First-principles data

compound & space group & case & functional & remark & result & expt. \\
\hline
ZrO2 & P42/nmc & -2% biaxial strain in the (100) plane & DFT-r2SCAN & - & elastic strain energy 9.365 meV per atom; avg. in-plane stress (+ = tension) -6.544 GPa & - \\
IrRhPt$_4$Al$_6$ & I4/mmm, no. 139 & - & DFT-PBEsol & - & DOS within ~0.4 eV of E$_F$ 0.312 states/eV per atom; arithmetic mean of the Voigt and Reuss shear moduli 61.35 GPa; Young's modulus E in the Hill approximation 166.1 GPa; elastic stiffness coefficient c$_{11}$ 290.3 GPa; elastic stiffness coefficient c$_{12}$ 129.7 GPa; elastic stiffness coefficient c$_{13}$ 171.8 GPa & - \\
LiYSSe & R3m, no. 160 & - & TPSS & - & ΔH$_f$ -1.89 eV atom⁻¹ & - \\
LaPtSi & I4$_1$md, no. 109 & (001) biaxial strain, ε = -1.5% & HSE12 & doubtful & elastic strain energy 4.969 meV per atom & - \\
HfMoSi & P-62m, no. 189 & - & DFT-PBEsol & - & elastic stiffness coefficient c$_{33}$ 262.4 GPa; elastic stiffness coefficient c$_{44}$ 118.0 GPa; polycrystalline Poisson's ratio ν (Hill average) 0.291; aggregate compressional wave velocity V$_P$ 5.578 km s⁻¹; v$_t$ (polycrystal) 3.030 km s⁻¹; Debye temperature Θ$_D$ from the average sound velocity 398.3 K & - \\
Lu4Ir2AgAuC2 & I4/mmm & - & TPSS & doubtful: it includes the strain energy of another functional's geometry & ΔH$_f$ -0.72 eV atom⁻¹ & - \\
ZrMoS$_4$ & Pmmn, no. 59 & +2.4% [100] uniaxial strain & r2SCAN+D3(BJ) & - & lowest optical phonon frequency at Γ (imaginary shown as negative) 26.51 cm⁻¹ & - \\
gray Se & - & 4 GPa & r2SCAN+D3(BJ) & - & cell volume per atom 23.0 Å³ per atom & Se (P3121) at ambient pressure: volume = 26.10 Å³/atom (diffraction) \\